First-principles data

crystal, space group, system, theory, remark, result, lab value
ZrCoNi, Cmcm, on the lattice of TaCoNi, DFT-LDA, -, N(E) within ~0.2 eV of E_F 0.794 states/eV per atom, -
IrIn2, No. 70, uniaxial strain ∥ [100]: -1.5%, HSE, -, volume 19.8 Å^3/atom, -
LiCa2RuO6, No. 87, uniaxial strain ∥ [110]: +1.6%, GGA-PBEsol, -, magnetic moment 0.07 Bohr magnetons per atom, -
pyrite-type PtN2, -, -, DFT-LDA, -, volume 9.1 Å^3/atom, -
chalcopyrite MgSiP2, -, "ε = -4.5% along [110], all other strain components zero", GW (G0W0@r2SCAN), -, calculated direct band gap 2.157 eV, "unstrained MgSiP2 (chalcopyrite, I-42d): band gap 2.03 eV (298 K, pseudodirect, E perpendicular to c, photoconductivity)"
CoNb6, I4/mmm, -0.75% uniaxial strain along [001], r²SCAN, -, volume 16.8 Å^3/atom, -
Fr2PdF6, No. 225, -, HSE, -, strong-absorption onset (α = 10 μm⁻¹) 5.907 eV; R(589 nm) 4.956 %; n at 589 nm 1.573; extinction coefficient κ (λ = 589 nm) 0.000; n at 193 nm 1.587; extinction coefficient κ (λ = 193 nm) 0.873, -
CoRu2Ag, No. 123, using the CoRu2Cu cell parameters, GGA-PBEsol, -, N(E) within ~0.2 eV of E_F 1.169 states/eV per atom; mean Fermi velocity ⟨v_F⟩ 3.376 10⁵ m/s; near-E_F spin polarization -17.83 %; largest local magnetic moment (spin contribution) 0.570 μB; element-resolved orbital moment for the most magnetic element 0.016 μB, -
Mg3HgZn4Se8, No. 156, under biaxial strain of -3% in the (0001) plane, r²SCAN, -, "elastic strain energy 15.38 meV/atom; average in-plane normal stress (+ tensile, − compressive) -3.366 GPa", -
MgIn2SeSTe2, No. 8, -, PBE0+SOC, -, calculated energy gap 1.90 eV, -
Co5Zn3, No. 65, -, GGA-PBEsol, -, N(E) within ~0.2 eV of E_F 1.357 states/eV per atom; near-E_F spin polarization -80.90 %; largest local magnetic moment (spin contribution) 1.587 μB, -
TeO2, No. 46, +1.5% [001]/[100] shear strain, HSE, -, calculated direct band gap 4.005 eV, "unstrained TeO2 (alpha-TeO2 (paratellurite), P41212): smallest direct gap 3.79 eV (powder, diffuse reflectance spectroscopy)"
MnGe4S5, No. 79, spin polarization neglected, GGA-PBEsol, -, energy referenced to the solution from a ferromagnetic initial guess 1430 meV per Mn atom, -
Y3GaO6, No. 36, -, GGA-PBEsol, -, volume 13.0 Å^3/atom, -
TaPd5Zn4, P4/mmm, -, r²SCAN, -, volume 14.4 Å^3/atom, -
B2AsSb, No. 160, -, r2SCAN+SOC, -, ΔH_f 0.17 eV per atom, -
SrCaZnP2, No. 36, under biaxial strain of -1% in the (001) plane, r²SCAN, -, volume 23.2 Å^3/atom, -
C10H8Br2Cl2P2Pt, No. 2, -, HSE06+D3(BJ), doubtful, average electron effective mass 1.03 m_e, -
MnSe, No. 164, -, LDA (VWN), not the ground state, calculated energy gap 0.00 eV, "MnSe (NaCl type, Fm-3m): band gap 2.5 eV"
C6H9N3S2, P21, -, optB88-vdW, -, calculated energy gap 1.70 eV, -
Cd6S2Se3Te, Cm, -0.8% biaxial strain in the (001) plane, Stillinger-Weber (force field), -, volume 27.4 Å^3/atom, -
ScGaN2, No. 166, -, r²SCAN, -, lowest zone-center optical phonon frequency (negative if imaginary) 130.4 cm-1, -
GeS, No. 51, -, mBEEF, doubtful: it includes the strain energy of another functional's geometry, ΔH_f -0.29 eV per atom, "GeS (orthorhombic, Pnma): formation enthalpy -69 kJ/mol, or -0.358 eV/atom"
YSc2AlN4, No. 12, under biaxial strain of +1% in the (010) plane, r²SCAN, -, average electron effective mass 0.33 m_e, -
Re3Si2Te6, No. 163, -, r²SCAN, -, ΔH_f 0.34 eV per atom, -
Bi4SeTe5, No. 44, -, GGA-PBEsol, -, ΔH_f -0.09 eV per atom, -
FePt3Pd8, No. 10, -, PET-OMat-S (machine-learned potential), -, polycrystalline shear modulus in the Voigt-Reuss-Hill approximation 56.12 GPa; Young's modulus (Voigt–Reuss–Hill average) 150.2 GPa; Hill-averaged Poisson ratio 0.338; isotropic aggregate V_P 4.098 km s⁻¹; transverse sound velocity v_t of the polycrystalline aggregate 2.026 km s⁻¹; Debye temperature from elastic constants 273.9 K, -
Sc2In2GaN5, R3m, -, r²SCAN, -, calculated direct band gap 1.881 eV, -
NbCr5Mo6, No. 71, -, PET-OMat-S (machine-learned potential), without LO-TO splitting, highest Γ-point phonon frequency 287 cm-1, -
Cs2AgAuTe2, P-6m2, -, PET-MAD-S 1.6 (machine-learned potential), -, volume 37.1 Å^3/atom, -
C6H5AsO3, No. 11, external pressure of 1 GPa, vdW-DF3-opt1, -, average electron effective mass 2.03 m_e, -
Ba2Ag4CuGe3, P-4m2, -, DFT-LDA, -, N(E) within ~0.2 eV of E_F 0.432 states/eV per atom, -